DFT results

CsIO3 (No. 160), on the r2SCAN structure; B3LYP; calculated Eg 4.7 eV; vs experimental value: band gap 4.2 eV (powder)
scheelite-type PbWO4; r²SCAN; shear modulus (isotropic average) 26.7 GPa; Young's modulus (isotropic average) 71.6 GPa; ν_iso 0.342; c11 114 GPa; c12 70.2 GPa; c13 53.9 GPa
CsGdHgSe3 (No. 63); HSEsol; average volume per atom 31 A^3/atom; vs experimental value: volume 30.58 Å³/atom (153 K, diffraction)
BaFeSi4O10 (P4/ncc); revPBE; average volume per atom 15 A^3/atom; vs experimental value: volume 14.19 Å³/atom (diffraction)
spinel ZnGa2O4 (No. 227); MS2; incompressibility 189 GPa; vs experimental value: bulk modulus 233 GPa (spinel)
Mo2S3 (No. 11); HSEsol; lattice constant a 6.039 angstrom; b-axis length 3.141 angstrom; lattice parameter c 8.545 angstrom; beta 102.47 deg
Li2Pd3B (No. 212); optB86b-vdW; average volume per atom 13 A^3/atom; vs experimental value: volume 12.83 Å³/atom (diffraction)
zinc-blende AlAs (F-43m); AM05; frequency of the q = 0 transverse optical mode 351 cm-1; vs experimental value: zone-centre TO phonon 44.2 meV
AlOCl (No. 59); BLYP (remark: it relaxed far from the starting structure); calculated smallest direct band-gap energy Eg,dir 5.90 eV
AlBr3 (P21/c); HSEsol (remark: it relaxed far from the starting structure); formation energy per atom -1.2 eV/atom; vs experimental value: formation enthalpy -125.8 kcal/mol, or -1.364 eV/atom (298 K)
Heusler Co2FeGe (No. 225); r²SCAN+D3; lattice constant a 5.678 angstrom; vs experimental value: a = 5.751 Å (polycrystal, XRD)
Bi7O5F11 (No. 5), on the r2SCAN structure; evGW0; calculated smallest direct band-gap energy Eg,dir 6.28 eV; vs experimental value: band gap 4.05 eV (UV-vis diffuse reflectance)
LaIr3 (No. 166); PBE+D3; lattice constant a 5.360 angstrom; lattice parameter c 26.460 angstrom; vs experimental value: a = 5.32, c = 26.34 Å (rhombohedral PuNi3 type, hexagonal setting, diffraction)
cubic BaZrO3; optB86b-vdW; formation energy per atom -3.5 eV/atom; vs experimental value: formation enthalpy -1779.5 kJ/mol (298 K)
Hf2InC MAX phase; r²SCANh; characteristic Debye temperature Θ 386 K; vs experimental value: Debye temperature 330 K (211 MAX phase, calorimetric)
α-Na2B4O7 (No. 2); vdW-DF2; lattice constant a 6.615 angstrom; b-axis length 8.722 angstrom; lattice parameter c 10.594 angstrom; interaxial angle alpha 93.41 deg; beta 94.73 deg; unit-cell parameter γ 90.76 deg